Computed values

In the lab, Ga2O3 (C2/m) shows a volume of 10.44 Å³/atom (273 K, diffraction). Within PBEsol+D3(BJ), post-perovskite Ga2O3 is found to have a volume of 9.2 Å³ per atom.

InAl4GaN6 (#156) (+3% equibiaxial strain in (10-10)) was studied in PET-OMAD-S (machine-learned potential), where its volume equals 11.9 Å³ per atom.

Within PET-OMat-S (machine-learned potential), Ir3Co (#65) (+0.75% equibiaxial strain in (001)) is found to have a volume of 13.9 Å³ per atom.

Within DFT-PBEsol, VFe2Co (#123) (+0.75% [100] uniaxial strain) (remark: doubtful) is found to have a volume of 11.2 Å³ per atom.

Measurements on RbAuBr3 (C2/m) find a volume of 33.93 Å³/atom (diffraction). RbAuBr3 (C2/m) was studied in DFT-PBE, where its volume equals 36.5 Å³ per atom.

When Lu2Si2O7 (C2/m) is measured, the volume is 12.51 Å³/atom (293 K, diffraction). Lu2Si2O7 (#12) was studied in DFT-PBE, where its volume equals 12.7 Å³ per atom.

When AgIn2 (I4/mcm) at ambient pressure is measured, the volume is 22.17 Å³/atom (diffraction). Within PET-MAD-S 1.6 (machine-learned potential), AgIn2 (#160) (at p = 2 GPa) is found to have a volume of 21.8 Å³ per atom.

Within MACE-MPA-0 (machine-learned potential), Ba2SnPbO6 (#123) (at p = 2.5 GPa) is found to have a volume of 15.3 Å³ per atom.

Ge2Si (#44) was studied in DFT-r2SCAN, where its volume equals 21.9 Å³ per atom.

Ti4AgCu3 (Amm2) (-1% biaxial strain in the (001) plane) was studied in EAM (force field) (remark: doubtful: it relaxed to a cell whose proportions differ from the given one's by over 8%), where its volume equals 15.7 Å³ per atom.

Within vdW-DF-C09, NiAsTe (#71) is found to have a volume of 18.8 Å³ per atom.

Within DFT-PBE, Hf2Zr2NbN5 (#160) (-4.5% equibiaxial strain in (0001)) is found to have a volume of 11.1 Å³ per atom.

Within optB88-vdW, SnZnO2 (P4mm) is found to have a volume of 16.7 Å³ per atom.

NaLiNb2O6 (#146) (-1.5% [0001] uniaxial strain) was studied in DFT-PBE, where its volume equals 11.7 Å³ per atom.

SrBaRu2O6 (P4/mmm) (-0.5% biaxial strain in the (001) plane) was studied in MACE-MPA-0 (machine-learned potential), where its volume equals 12.9 Å³ per atom.

Within PBE+D3(BJ), Sn3TiS4Se4 (#156) is found to have a volume of 23.0 Å³ per atom.

TlLuS2 (#166) was studied in DFT-PBEsol, where its volume equals 24.0 Å³ per atom.

PbCdSe2 (P3m1) was studied in DFT-PBE, where its volume equals 34.7 Å³ per atom.

Experiment gives GeZrO4 (I41/a) a volume of 10.41 Å³/atom (diffraction). GeZrO4 (#166) was studied in MACE-MPA-0+D3(BJ) (machine-learned potential) (remark: doubtful: it relaxed to a cell whose proportions differ from the given one's by over 8%), where its volume equals 10.2 Å³ per atom.

Within DFT-PBEsol, Ni3ISn2N (#160) (-1% [1-100] uniaxial strain) is found to have a volume of 17.0 Å³ per atom.

Ti2CTe2 (#139) (at p = 6 GPa) was studied in PBE+D3(BJ), where its volume equals 19.2 Å³ per atom.

TaNbO5 (#10) (-0.5% equibiaxial strain in (100)) was studied in DFT-PBEsol, where its volume equals 12.2 Å³ per atom.

Within DFT (LDA), Mo3Ru3P2 (#6) is found to have a volume of 13.8 Å³ per atom.

In the lab, unstrained Ag3Sb (Pmm2) shows a volume of 18.69 Å³/atom (diffraction). Ag3Sb (#187) (+1% equibiaxial strain in (0001)) was studied in vdW-DF2, where its volume equals 23.8 Å³ per atom.